[MS-PBEl] ScPdCuSn [F-43m]: DOS within ~0.2 eV of E_F = 0.353 states/eV per atom, average electron speed at the Fermi level = 5.716 10⁵ m/s
[MACE-MPA-0 (machine-learned potential)] Sc2ZrAlC [P4/mmm] (remark: without LO-TO splitting): top zone-centre optical mode = 407 cm⁻¹
[PBEsol] CeCuGe [P63/mmc] (remark: doubtful): cell length c = 7.712 Å; vs measured: a = 4.291, c = 7.889 Å (diffraction)
[PBEsol] Hg2Zn3Se4Te [R3m], under 6 GPa (remark: without LO-TO splitting): top zone-centre optical mode = 258 cm⁻¹